Simulation summary

Ba3VO5 (I4/mcm), La-on-Ba substitution (La_{Ba}) (10-fold site), 1 in 12; r2SCAN meta-GGA (remark: doubtful); substitution energy: 0.3 eV
YCuTe2 (P2/m); AM05; calculated widest gap near the Fermi level: 0.204 eV; calculated gap between filled and empty levels: 0.204 eV; vs measured: YCuTe2 (low-temperature trigonal, P-3m1): band gap = 0.6 eV (ceramic)
Nb4NiPt3 (Fmm2); PET-OMat-S (machine-learned potential); transverse speed of sound in a polycrystal: 2.320 km/s; elastic Debye temperature: 307.2 K
(1 1 0) Sc3Au2Cu surface (P4/mmm), 4.7 Å film; BLYP; work function: 2.7 eV
Sc2WRh9 (P4/mmm), Ta substituting for Sc, 1 in 8; HSE06 hybrid DFT; substitution energy: -0.3 eV
(0 0 1) Pd3Ag8 surface (C2/m), 9.8 Å film; DFT-LDA; work function: 4.8 eV
WRuCu2Al6 (Amm2); HSE06 hybrid DFT; density of states within about 0.2 eV of the Fermi level: 0.319 states/eV per atom
Ba2MgSeO6 (Fm-3m), neutral vacant Mg site (VMg), 40-atom cell, from the pure elements; GGA-PBEsol (remark: doubtful); defect formation energy: 6.5 eV
Ti3Ir2NiIn2Al, thin film exposing the (010) face, about 13 Å thick (on the ordered crystal's own axes), with Mg for the outermost In; DFT-LDA (remark: doubtful: the average over energy may be far from the value at the Fermi level itself, and can even change the other way); density of states within about 0.2 eV of the Fermi level: 0.831 states/eV per atom
Cd4HgSeTe4 (Imm2); r2SCAN meta-GGA; energy of formation: -0.5 eV/atom
(1 0 0) RbMgAgTe2 surface (I-4m2), 6.7 Å film; r2SCAN+SOC (remark: doubtful: it includes the strain energy of another functional's geometry); surface energy: 0.5 J/m2
(1 1 0) Ti4MnIr surface (P4/mmm), 8.5 Å film; GGA-PBEsol; surface energy: 2.2 J/m2